{"compound": "Bi3AsO7", "space_group": "P-1", "system": "ε_biax = +1% in the (001) plane", "method": "PBE0@PBE", "theoretical minimum direct band gap [eV]": 4.179}
{"compound": "GaAl3As3Sb", "space_group": "Cm", "method": "LDA", "CBM effective mass [m₀]": 0.28}
{"compound": "Ti5CN4", "space_group": "C2/m", "method": "PET-OMat-S (machine-learned potential)", "remark": "without LO-TO splitting", "maximum zone-center phonon frequency (no LO-TO splitting) [1/cm]": 663}
{"compound": "IrCuAl6", "space_group": "P-6m2", "system": "pressurized to 10 GPa", "method": "revPBE", "theoretical bandgap [eV]": 0.0}
{"compound": "GaAl2As3", "space_group": "P3m1", "system": "+2.4% biaxial (0001) strain at constant perpendicular cell length", "method": "PET-MAD-S 1.6+D3(BJ) (machine-learned potential)", "frequency of the lowest Γ-point optical mode (negative values denote imaginary frequencies) [1/cm]": 63.79}
{"compound": "Al6P2As3Sb", "space_group": "Cm", "system": "+1.6% uniaxial strain along [001], other dimensions held", "method": "PBE", "mean NN distance [Å]": 2.460, "shortest center-to-vertex distance in the P coordination polyhedron [Å]": 2.425, "maximum first-shell bond length around phosphorus [Å]": 2.436}
{"compound": "β-NbRu", "method": "LDA", "volume [Å3/atom]": 15, "expt.": "volume 16.14 Å³/atom (diffraction)"}
{"compound": "CdZnHg2Te4", "space_group": "P-42m", "system": "+3% uniaxial strain along [001], other dimensions held", "method": "Stillinger-Weber (force field)", "frequency of the lowest Γ-point optical mode (negative values denote imaginary frequencies) [1/cm]": 55.84}
{"compound": "TaNbW2As8", "space_group": "Cm", "system": "ε_biax = -3% in the (100) plane", "method": "PBEsol", "density of electronic states g(E) within roughly 0.4 eV on either side of the Fermi level [states/eV per atom]": 0.310, "strain energy per atom [meV per atom]": 32.06, "mean in-plane normal stress in the tension-positive convention [GPa]": -10.29}
{"compound": "MnSeTe", "space_group": "P21/c", "system": "ε_[001] = +2.4%, uniaxial", "method": "PBEsol", "lattice parameter a [Å]": 6.089, "lattice parameter b [Å]": 6.154, "unit-cell edge length c [Å]": 6.385, "mass density [g/cc]": 7.283, "mean NN distance [Å]": 2.473, "shortest center-to-vertex distance in the Te coordination polyhedron [Å]": 2.527}
{"compound": "RuFe3Pb4", "space_group": "R3", "system": "on the lattice of RuFe3Sn4", "method": "PBE", "total magnetic moment per atom [μB/atom]": 0.7}
{"compound": "ReCl6", "space_group": "R-3", "system": "ε_[0001] = -1%, uniaxial", "method": "r2SCAN+rVV10", "volume [Å3/atom]": 23}